First-principles data

Within PET-OMAD-S (machine-learned potential), SiGe (Pm) is found to have an atomic volume of 21 Å³ per atom.
Mo$_3$TiN$_4$ (P$\bar{3}$m1) ((0001)-plane biaxial strain: -2%) was studied in LDA, where its atomic volume equals 9 Å³ per atom.
Within PBE, zinc-blende ZnSe (F-43m) (+3% biaxial strain in the (001) plane) is found to have a calculated electronic band gap of 1.0 eV. In experiments on unstrained ZnSe (F-43m), the band gap is 2.69 eV.
Sn$_4$RuCo (P4/mmm) was studied in PBEsol, where its mass density equals 8.764 g/cm^3, its mean distance to the closest neighbouring atom equals 2.673 Å, its lattice constant a equals 4.393 Å, its cell length c equals 6.232 Å and its avg. NN distance at the Ru site (8 neighbors) equals 2.724 Å.
Cd$_4$KP$_3$ (R$\bar{3}$m) (+3% biaxial (0001) strain at constant perpendicular cell length) was studied in PBEsol+D3(BJ), where its strain energy E$_s$ equals 17.67 meV atom⁻¹ and its average of the two in-plane principal stresses (tension taken as positive) equals 3.819 GPa.
Within PBE, Sn6SiO8 (P63mc) (-1% uniaxial strain along [0001]) is found to have an atomic volume of 19 Å³ per atom. Measurements on unstrained Sn6SiO8 (P63mc) find a volume of 18.77 Å³/atom (diffraction).
sinoite (Si$_2$N$_2$O) (-1.2% axial strain in the [100] direction) was studied in LDA, where its distance from silicon to the furthest atom in its first coordination sphere equals 1.724 Å and its average lateral strain equals 0.254 %.
Cu (Fm-3m) was studied in LDA, where its Fermi-level density of states equals 0.289 states/eV per atom and its average v$_F$ equals 11.13 10⁵ m/s.
Ge2SbScTe5 (P3m1) (+2% uniaxial strain along [1-100], other dimensions held) was studied in rev-vdW-DF2, where its mean distance to the closest neighbouring atom equals 2.918 Å, its minimum distance from Ge to its nearest neighbors equals 2.882 Å and its distance from germanium to the furthest atom in its first coordination sphere equals 3.169 Å.
Within GW (G0W0@LDA), zinc-blende GaN (F-43m) is found to have a calculated electronic band gap of 3.1 eV. As measured, it has a band gap of 3.28 eV (zincblende, 0 K).
InVSe4 (P21/c) (no spin) was studied in PBEsol, where its atomic volume equals 21 Å³ per atom.
Al$_2$ScYO$_6$ (I$\bar{4}$2m) was studied in PBE (remark: doubtful: it includes the strain energy of another functional's geometry), where its heat of formation equals -3.2 eV/atom.
Al$_2$GaScO$_6$ (R3) was studied in SevenNet-l3i5 (machine-learned potential), where its atomic volume equals 10 Å³ per atom.
Hf2ZrTiO8 (C222) (+1.6% uniaxial strain along [001], other dimensions held) was studied in r²SCAN, where its strain energy E$_s$ equals 2.787 meV atom⁻¹ and its uniaxial stress (tension positive) equals 4.515 GPa.
HfIn$_4$GeSi$_2$O$_{14}$ (Cm) was studied in PBEsol, where its atomic volume equals 13 Å³ per atom.
Within PET-OMat-S (machine-learned potential), CoSn2 (I4/mcm) (-1.5% biaxial strain in the (001) plane) is found to have a strain energy E$_s$ of 5.505 meV atom⁻¹ and an average of the two in-plane principal stresses (tension taken as positive) of -3.268 GPa.
Within vdW-DF-C09, CsCl-type AgMg is found to have a polycrystalline P-wave velocity of 4.532 km/s, a transverse sound velocity v$_t$ of the polycrystalline aggregate of 2.453 km/s and a Θ$_D$ (elastic) of 312.3 K.
Cu2Al2S3Se (C2) was studied in PBEsol, where its effective mass of electrons equals 0.19 mₑ.
Within PET-OMat-S (machine-learned potential), ordered Ga$_{0.6}$Al$_{0.4}$P (R3m) is found to have an atomic volume of 21 Å³ per atom.
Within optB88-vdW, δ′-Ti$_2$N (I4$_1$/amd) (+3% biaxial (001) strain at constant perpendicular cell length) is found to have a Fermi-level density of states of 0.480 states/eV per atom.
Within PBEsol, W2MoSi6 (C222) (-3.6% biaxial strain in the (010) plane, other dimensions held) is found to have a calculated electronic band gap of 0.0 eV.
Within r²SCAN, ordered ZnSe$_{0.75}$Te$_{0.25}$ (P3m1) is found to have an effective mass of electrons of 0.13 mₑ.
Cu$_2$CoTi (P4mm) was studied in PBE, where its heat of formation equals -0.1 eV/atom.
Within HSE06@PBE, ordered Mg$_{0.5}$Zn$_{0.5}$GeO$_3$ (R3) ((0001)-plane biaxial strain: +3%) is found to have a calculated direct gap E$_g$,dir of 4.269 eV.